Computed values

At the MACE-MPA-0 (machine-learned potential) level, Co3NiCu2 (Cm, No. 8) (+2% [010] uniaxial strain) shows a volume of 11 Å³/atom.

At the PET-OMat-S (machine-learned potential) level, K4PbP2 (R-3m, No. 166) shows a volume of 39 Å³/atom.

According to SCAN, Co6HfSiGe5 (P6mm, No. 183) has a volume of 12 Å³/atom.

At the LAK level, ordered Ta0.5Nb0.5P (Imm2, No. 44) shows a volume of 16 Å³/atom.

At the PBEsol level, MoAg (Cmmm, No. 65) ((010) plane strained biaxially by -1.2%) shows a volume of 16 Å³/atom.

According to SevenNet-0 (machine-learned potential), ordered ScTa0.5Nb0.5Se3 (R3, No. 146) has a volume of 23 Å³/atom.

At the MACE-MPA-0 (machine-learned potential) level, Ni2CuSn (Ama2) (+1% biaxial strain in the (001) plane) shows a volume of 14 Å³/atom. Measurements on unstrained Ni2CuSn (Fm-3m) find a volume of 13.05 Å³/atom (diffraction).

At the MACE-MPA-0 (machine-learned potential) level, TaVO5 (P2/m) (at 10 GPa) shows a volume of 12 Å³/atom. Experimentally, TaVO5 (Pnma) at ambient pressure has a volume of 16.19 Å³/atom (diffraction).

According to PBE+U, Ba4MnNbO8 (Cmmm, No. 65) has a volume of 16 Å³/atom.

At the PET-OMAD-S+D3(BJ) (machine-learned potential) level, ordered Cd0.5Hg0.5S0.5Se0.5 (P3m1, No. 156) shows a volume of 26 Å³/atom.

At the PBEsol level, KLaSn2O6 (P4/mmm, No. 123) ((100) plane strained biaxially by -1.6%) shows a volume of 13 Å³/atom.

According to PET-OMat-S (machine-learned potential), CoNi3O4 (P2/m, No. 10) (-1.5% [100] uniaxial strain) has a volume of 9 Å³/atom.

According to SevenNet-l3i5 (machine-learned potential), B1 GdN has a volume of 16 Å³/atom. In the lab, it shows a volume of 15.62 Å³/atom (diffraction).

According to PBE, Cs2PtAuO6 (Fm-3m, No. 225) (pressure: 20 GPa) has a volume of 13 Å³/atom.

According to PBE+D3(BJ), CdI2-type NiO2 has a volume of 10 Å³/atom.

According to PW91, NbW2O8 (Cmmm) has a volume of 12 Å³/atom.